{"formula": "trigonal Cd₂PbSe₄", "sg": "P3̄m1, trigonal", "xc": "DFT-r2SCAN", "atomic volume [Å³ per atom]": 30.9}
{"formula": "tetragonal Ca₃MoN₄", "sg": "I4̄2m, tetragonal", "xc": "DFT-PBE", "atomic volume [Å³ per atom]": 17.1}
{"formula": "triclinic Co₂Cs₅O₇", "sg": "P1̄, triclinic", "xc": "r2SCAN+U", "atomic volume [Å³ per atom]": 23.2}
{"formula": "rhombohedral AsBO₃", "sg": "R3, rhombohedral", "xc": "DFT-r2SCAN", "atomic volume [Å³ per atom]": 31.8}
{"formula": "monoclinic Ag₂HgO₂", "sg": "C2/c, monoclinic", "xc": "r2SCAN+rVV10", "atomic volume [Å³ per atom]": 16.8, "experimental value": "Ag2HgO2 (P43212): volume = 16.05 Å³/atom (diffraction)"}
{"formula": "LiBS2", "sg": "I-42d", "xc": "r2SCAN+rVV10", "atomic volume [Å³ per atom]": 14.6}
{"formula": "Bi2Te3", "sg": "C2/m", "xc": "DFT-PBE", "atomic volume [Å³ per atom]": 36.4, "experimental value": "Bi2Te3 (R-3m): volume = 33.95 Å³/atom (diffraction)"}
{"formula": "cubic BIn₂Tm₆", "sg": "Fm3̄m, cubic", "xc": "DFT-PBEsol", "atomic volume [Å³ per atom]": 24.7}
{"formula": "orthorhombic FOY", "sg": "Pca2₁, orthorhombic", "xc": "DFT-HSE06", "atomic volume [Å³ per atom]": 13.8, "experimental value": "FOY (R-3m): volume = 13.10 Å³/atom (diffraction)"}
{"formula": "tetragonal ClLuO", "sg": "P4/nmm, tetragonal", "xc": "DFT-PBE", "atomic volume [Å³ per atom]": 19.6}
{"formula": "cubic Ca₂O₄Ti", "sg": "Fd3̄m, cubic", "xc": "DFT-r2SCAN", "atomic volume [Å³ per atom]": 13.4}
{"formula": "tetragonal BeMg₅N₂Sb₂", "sg": "P4/mmm, tetragonal", "xc": "DFT-r2SCAN", "atomic volume [Å³ per atom]": 15.6}
{"formula": "tetragonal OSnThZn", "sg": "P4/nmm, tetragonal", "xc": "DFT-r2SCAN", "atomic volume [Å³ per atom]": 19.6}
{"formula": "Ba2ScOsO6", "sg": "P4/mmm", "xc": "DFT-r2SCAN", "atomic volume [Å³ per atom]": 13.6}
{"formula": "orthorhombic NaO₄Rb₄Tl", "sg": "P2₁2₁2, orthorhombic", "xc": "DFT-r2SCAN", "atomic volume [Å³ per atom]": 21.6}
{"formula": "monoclinic CuS₆", "sg": "C2, monoclinic", "xc": "DFT-PBE", "atomic volume [Å³ per atom]": 37.4}